Computed values

compound & symmetry & case & method & remark & calculated direct band gap [eV] & observed \\
\hline
Mg2Br3I & P3m1 & at 2 GPa & HSE06@PBE & - & 4.046 & - \\
SnSi4 & R3m & +2.4% biaxial strain in the (0001) plane & DFT (PBE) & doubtful: the gap is so narrow that the bands may be crossed or inverted & 0.110 & - \\
HgCuAgI$_4$ & P222, #16 & under biaxial strain of +2.4% in the (100) plane, other dimensions fixed & PBE0 & - & 1.646 & - \\
NiHfGe & F-43m, #216 & under biaxial strain of -1% in the (001) plane & HSE06 hybrid DFT & - & 1.614 & - \\
Al$_2$GaInSb$_4$ & Cm, #8 & - & DFT-LDA & - & 0.354 & - \\
lithium aluminum hydride & P-43m, #215 & under biaxial strain of +1.5% in the (110) plane & WC & - & 5.076 & - \\
Al$_2$GaScN$_4$ & P-42m, #111 & at a pressure of 15 GPa & HSE06 hybrid DFT & - & 4.941 & - \\
InYN$_2$ & Cmmm, #65 & - & B3LYP & - & 2.442 & - \\
hafnium oxide & P4$_2$/nmc, #137 & under biaxial strain of +0.5% in the (001) plane & HSE06@PBE & - & 6.557 & unstrained HfO2 (phase not stated): smallest direct gap 5.9 eV \\
antimony trioxide & Fdd2, #43 & constrained to the Au$_2$O$_3$ lattice & HSE03 & - & 1.485 & Sb2O3 (Pccn): optical gap 3.32 eV (taking the transition as direct, at an unstated temperature, by diffuse reflectance, on a powder) \\
Ta2O5 & Pmm2 & - & r2SCAN meta-GGA & - & 3.136 & Ta2O5 (Amm2): band gap 4.0 eV (powder, diffuse reflectance) \\
GaSrLiP$_2$ & I-4m2, #119 & +2% [110] uniaxial strain & GW (G0W0 from PBE) & - & 1.367 & - \\